DFT results

With HSE06 hybrid DFT, we obtain for Fe3B (Pnma, #62) (under uniaxial strain of +1% in the [001] direction) a net moment of 1.99 μB/atom.
With HSE06 hybrid DFT, we obtain for Cr2Al (P-3m1) (spins parallel) a net moment of 0.00 μB/atom.
Calculations on CoRu2Pd (P4/mmm, #123) with TASK (remark: doubtful) yield a net moment of 0.85 μB/atom.
With TM, we obtain for FeB (Pnma) a net moment of 0.60 μB/atom. Experimentally, it has a saturation moment per atom of 0.549 μB (powder, magnetometry).
With HISS, we obtain for NbNiPt (Pma2, #28) a net moment of 0.44 μB/atom.
With PBEsol+SOC, we obtain for L10 CoPt (P4/mmm) (-0.5% uniaxial strain along [001]) a net moment of 1.06 μB/atom. Measurements on unstrained CoPt (P4/mmm) find a net moment of 1.2 μB/atom.
Calculations on Fe3Pd3Ni2 (Pmmm, #47) with TPSS yield a net moment of 1.40 μB/atom.
With HSE06 hybrid DFT, we obtain for PbVS3 (Cmc2_1, #36) (ferromagnetically ordered) a net moment of 0.20 μB/atom.
Calculations on SbCr2AlO6 (R3, #146) with DFT (PBEsol) yield a net moment of 0.60 μB/atom.
With DFT (PBEsol), we obtain for Co5Ru4 (I4/mmm) (on the lattice of Co5Pt4) a net moment of 0.57 μB/atom.
With r2SCAN meta-GGA, we obtain for AgMn2GaSe4 (I-42m, #121) (in the unit cell of AgZn2GaSe4) a net moment of 1.25 μB/atom.
With DFT-LDA, we obtain for Co2PtSiGe (Amm2) a net moment of 0.00 μB/atom.
Calculations on CuMnCl3I (P1) with r²SCANh yield a net moment of 0.67 μB/atom.
With r2SCAN meta-GGA, we obtain for V2AgO6 (P-1, #2) (under 4 GPa) a net moment of 0.02 μB/atom.
With r2SCAN meta-GGA, we obtain for Ba2UMnS6 (Fm-3m, #225) (under uniaxial strain of +0.5% in the [110] direction) a net moment of 0.50 μB/atom.
With r2SCAN meta-GGA, we obtain for Mn2CuIn3 (P4/mmm, #123) a net moment of 1.24 μB/atom.
Calculations on TiMoIrO9 (P4mm, #99) with DFT-LDA yield a net moment of 0.05 μB/atom.
Calculations on Cr4AlN3 (P6_3/mmc, #194) with HSE06 hybrid DFT yield a net moment of 1.41 μB/atom.
With r2SCAN meta-GGA, we obtain for Sr3MgFe2O9 (P3m1, #156) a net moment of 0.00 μB/atom.
Calculations on NaVS2 (R3m, #160) (under uniaxial strain of -2% in the [11-20] direction) with r2SCAN meta-GGA (remark: not the ground state) yield a net moment of 0.50 μB/atom.
With DFT (PBEsol), we obtain for IrCo2Ni2 (C2/m, #12) a net moment of 0.92 μB/atom.
With BEEF-vdW, we obtain for CrWTiHf2N5 (Imm2, #44) a net moment of 0.18 μB/atom.
Calculations on CrCu3 (I4/mmm, #139) (in the unit cell of CrAl3) with PBEsol+SOC yield a net moment of 0.00 μB/atom.
With WC, we obtain for SnVMoS6 (P3m1) (at 4 GPa) a net moment of 0.11 μB/atom.
With DFT (PBEsol), we obtain for PrFe2C2 (I4/mmm, #139) a net moment of 0.31 μB/atom.
Calculations on CoNi7 (Fm-3m, #225) with r2SCAN meta-GGA yield a net moment of 0.89 μB/atom.
Calculations on Fe2Pd3Ni3 (Pmmm, #47) with mBEEF yield a net moment of 1.25 μB/atom.
With AM05, we obtain for FeRu5Si4 (P4/mmm) (remark: not the ground state) a net moment of 0.37 μB/atom.
Calculations on InCrO2 (C2/m, #12) with r2SCAN meta-GGA yield a net moment of 0.00 μB/atom.
Calculations on YMnFeSi2 (F222, #22) (atomic ordering with F222 symmetry) with r2SCAN meta-GGA yield a net moment of 0.64 μB/atom.
With vdW-DF2, we obtain for Mg2CoCuN2 (Pmmm, #47) a net moment of 0.00 μB/atom.
With SCAN, we obtain for NiCrSb2 (P6_3/mmc, #194) (in the unit cell of NiWSb2) a net moment of 0.83 μB/atom.